Simulation summary

compound	symmetry	case	functional	remark	result	expt.
Dy$_2$CN$_2$O$_2$	P$\bar{3}$m1	-	PBEsol	-	density of states within about 0.2 eV of the Fermi energy 1.902 states/eV per atom; spin polarisation of the electronic states near the Fermi level -100 %; highest spin moment of any atom 4.824 μ_B	-
KRhTe$_2$ (potassium rhodium telluride)	P$\bar{3}$m1	-	rev-vdW-DF2	-	enthalpy of formation -0.57 eV atom⁻¹	-
HfTiN$_2$S	I4mm	biaxially strained by +0.5% in the (001) plane	LC-ωPBE+SOC	-	volume 18.1 Å³ per atom	-
Mg5S4Te	I-4m2	-1% biaxial strain in the (001) plane	HISS	-	computed electronic band gap 2.80 eV	-
Zr-V-Ir compound Zr$_2$V$_3$Ir	R$\bar{3}$m	-	MS-PBEl	-	density of states within about 0.2 eV of the Fermi energy 0.619 states/eV per atom	-
CaInSnH (calcium indium tin hydride)	P3m1	-	HISS	-	lowest ω$_{opt}$(Γ) (< 0 if imaginary) 84.86 1/cm	-
V-Rh compound VRh$_3$	Pm$\bar{3}$m	+1.2% strain applied along the [001] axis	SCAN	-	density of states within about 0.2 eV of the Fermi energy 0.523 states/eV per atom; average Fermi velocity 5.209 10⁵ m/s; energy difference ΔE with respect to the unstrained lattice -0.359 meV atom⁻¹; σ (uniaxial, tension positive) 3.960 GPa	-
Zr2Co2Ag	C2/m	-	r2SCAN	doubtful: two programs disagree under PBEsol	net magnetization 0.15 Bohr magnetons per atom	-
Ba$_2$CoZnO$_2$Se$_2$	P3m1	-	HSE06	not the ground state	volume 23.0 Å³ per atom	-
SnCdSeTe	P6$_3$mc	-	SCAN	doubtful: it includes the strain energy of another functional's geometry	enthalpy of formation -0.31 eV atom⁻¹	-
Cd3ZnS4	Amm2	-	r2SCAN	-	volume 23.8 Å³ per atom	-
Y-Pt-Cu-Al compound Y$_2$PtCuAl$_4$	Amm2	-	r2SCAN+SOC	-	density of states within about 0.2 eV of the Fermi energy 0.247 states/eV per atom	-
Pd-Rh compound Pd$_3$Rh	Pm$\bar{3}$m	at the lattice parameters of Pd$_3$Ag	r2SCAN	without LO-TO splitting	highest phonon wavenumber at q = 0 (without LO–TO splitting) 195 1/cm	-
V-Pt-Zn compound V$_2$Pt$_3$Zn	P4/mmm	-	PBEsol	-	volume 13.9 Å³ per atom	-
ordered HfSi$_{0.5}$Ge$_{0.5}$	Pmn2$_1$	-	PET-OMat-S (machine-learned potential)	-	polycrystalline shear wave velocity 2.645 km/s; Debye temperature (elastic) 335.5 K	-
AgNb$_2$B$_6$ (silver niobium boride)	P6/mmm	-	PBEsol	-	volume 9.4 Å³ per atom	-
AlB2-type magnesium diboride	-	-	r2SCAN	-	cell parameter a 3.066 angstrom; c-axis lattice parameter 3.519 angstrom; density ρ 2.662 g/cm3; average nearest-neighbor distance ⟨d$_{NN}$⟩ 2.012 angstrom; shortest Mg nearest-neighbour distance 2.496 angstrom; longest Mg bond length in the first coordination shell 2.496 angstrom	a = 3.086, c = 3.521 Å (hexagonal, P6/mmm, powder, 300 K, diffraction), density 2.55 g/cm³ (AlB2 type, theoretical density)
NiAuIn2	R3m	on the lattice of NiAuAg2	AM05	doubtful	density of states within about 0.2 eV of the Fermi energy 0.524 states/eV per atom; average Fermi velocity 5.284 10⁵ m/s	-
BSi$_2$As	I$\bar{4}$2d	biaxially strained by -1.5% in the (001) plane	r2SCAN	-	lowest ω$_{opt}$(Γ) (< 0 if imaginary) 158.4 1/cm	-
ordered Si$_{0.5}$Sn$_{0.5}$	P6$_3$mc	-	GW (G0W0@PBE)	-	computed electronic band gap 0.59 eV	-
SnPb3Cl8	Cm	-	TM	doubtful: it includes the strain energy of another functional's geometry	enthalpy of formation -1.22 eV atom⁻¹	-
SrAg2Se2	P-3m1	-	LDA	without LO-TO splitting	highest phonon wavenumber at q = 0 (without LO–TO splitting) 180 1/cm	-
Sr2CdO3	Imm2	-	AM05	-	volume 15.8 Å³ per atom	-
BaNiSnSb (barium nickel tin antimonide)	Cmcm	-	r2SCAN	-	density ρ 6.877 g/cm3; average nearest-neighbor distance ⟨d$_{NN}$⟩ 2.780 angstrom; cell parameter a 4.820 angstrom; unit cell dimension b 18.53 angstrom; c-axis lattice parameter 4.720 angstrom; average Ni-site bond length (5 nearest neighbors) 2.614 angstrom	-